{"compound": "Nb2TiSnS4Se4", "space_group": "C2/m, monoclinic", "method": "HSE06 hybrid DFT", "remark": "doubtful: it includes the strain energy of another functional's geometry", "E_f [eV per atom]": -0.90}
{"compound": "platinum tetrafluoride (PtF4)", "space_group": "I41md, tetragonal", "measured": "PtF4 (Fdd2): formation enthalpy -681.2 kJ/mol (at 298 K, by solution calorimetry)", "method": "BLYP", "E_f [eV per atom]": -1.47}
{"compound": "PdCuSn", "space_group": "I4/mmm, tetragonal", "method": "optB86b-vdW", "remark": "doubtful: it includes the strain energy of another functional's geometry", "E_f [eV per atom]": -0.29}
{"compound": "In5Ga3Te2Se4S2", "space_group": "Pm, monoclinic", "method": "r²SCAN+D3(BJ)", "E_f [eV per atom]": -0.60}
{"compound": "BaSr2Y3Ag3In3", "space_group": "Imm2, orthorhombic", "method": "HSE06 hybrid DFT", "remark": "doubtful: it includes the strain energy of another functional's geometry", "E_f [eV per atom]": -0.31}
{"compound": "BaSrHfS4", "space_group": "Cmmm, orthorhombic", "method": "vdW-DF3-opt2", "remark": "doubtful: it includes the strain energy of another functional's geometry", "E_f [eV per atom]": -2.06}
{"compound": "cesium hexachlorocerate(IV) (Cs2CeCl6)", "space_group": "P-3m1, trigonal", "measured": "Cs2CeCl6 (phase not stated): formation enthalpy -1974.1 kJ/mol (298 K)", "method": "SCAN", "remark": "doubtful: it includes the strain energy of another functional's geometry", "E_f [eV per atom]": -2.37}
{"compound": "CdSiN2", "space_group": "Pna21, orthorhombic", "method": "HSE06 hybrid DFT", "E_f [eV per atom]": -0.62}
{"compound": "CoPt5Cu4", "space_group": "P4/mmm, tetragonal", "method": "MACE-MPA-0 (machine-learned potential)", "E_f [eV per atom]": -0.14}
{"compound": "Be2ZnCdSi4P8", "space_group": "C2, monoclinic", "method": "optB86b-vdW", "remark": "doubtful: it includes the strain energy of another functional's geometry", "E_f [eV per atom]": -0.22}
{"compound": "Mg2NiSO3", "space_group": "Amm2, orthorhombic", "method": "r2SCAN meta-GGA", "E_f [eV per atom]": -1.91}
{"compound": "YSI", "space_group": "Pmmn, orthorhombic", "method": "r²SCAN+D3(BJ)", "E_f [eV per atom]": -2.27}